## B4N3As (Amm2, no. 38)
v2-sregTM results
calculated E_g: 0.00 eV

## GeSiC (P-3m1, no. 164)
GFN1-xTB (tight binding) results
calculated E_g: 0.00 eV

## Pd4CdAg2 (Immm)
DFT-PBEsol results
calculated E_g: 0.00 eV

## copper silver zinc bromide CuAgZnBr4 (P1, no. 1)
DFT-HSE06 results
calculated E_g: 2.82 eV

## C2Cl4N3P (Cmcm, no. 63), +0.75% (010) biaxial strain
HSE06+D3 results
calculated E_g: 4.96 eV

## SrPb2SnTe3S (Pm, no. 6), uniaxial strain ∥ [100]: +2%
DFT-PBEsol results
calculated E_g: 0.70 eV

## CaBi2HfO6 (R3), at 8 GPa
DFT-HSE06 results
calculated E_g: 4.28 eV

## CdI2-type TiTe2, -3% (11-20) biaxial strain
HSE06+D3(BJ) results
calculated E_g: 0.00 eV
measured: unstrained TiTe2 (P-3m1): band gap 0 eV (metallic, no gap)

## barium cadmium nitride Ba2CdN2 (I4/mmm, no. 139), +1% [110] uniaxial strain, lateral dimensions fixed
DFT-r2SCAN results
calculated E_g: 0.60 eV

## FePt4Zn (P4/mmm), -4.5% biaxial strain in the (001) plane, other dimensions held
DFT-HSE06 results
calculated E_g: 0.00 eV

## C6H4ClNO (P21, no. 4), 1.5 GPa
HSE06+D3(BJ) results
calculated E_g: 2.57 eV

## Ti3TaCu3 (R3m)
DFT-PBEsol results
calculated E_g: 0.00 eV

## strontium aluminum niobium oxide Sr2AlNbO6 (Fm-3m, no. 225), +1.5% (111) biaxial strain
HISS results
calculated E_g: 5.28 eV

## strontium copper antimonide SrCuSb (P63/mmc, no. 194), in the CaCuSb lattice
DFT-HSE06 results
calculated E_g: 0.29 eV

## Cs2Rb2KCuBi2 (R-3m, no. 166)
DFT-HSE06 results
calculated E_g: 0.78 eV

## C10H12O8 (P-1, no. 2), 1.5 GPa
HSE06+D3(BJ) results
calculated E_g: 4.58 eV

## Pb5CdSeTe5 (P3m1, no. 156), -0.8% (0001) biaxial strain
SCAN+rVV10 results
calculated E_g: 0.66 eV

## LiCdI3 (C2/m), -0.8% uniaxial strain along [100]
HSE06+D3 results
calculated E_g: 3.62 eV

## Nb-Pt-Ga compound NbPt6Ga (P4/mmm, no. 123)
mBEEF results
calculated E_g: 0.00 eV

## Y6Rh2Al5InGe4 (Amm2, no. 38)
MS-B86bl results
calculated E_g: 0.00 eV

## Si7C6Ge (R3m, no. 160), 3 GPa
r2SCAN-L results
calculated E_g: 0.00 eV

## Mo2SnS6 (P-3m1)
DFT-HSE06 results
calculated E_g: 0.00 eV

## AuGeSb (P213, no. 198)
DFT-HSE06 results
calculated E_g: 0.00 eV

## Sn2SeTe, isolated sheet
HSE12 results
calculated E_g: 0.94 eV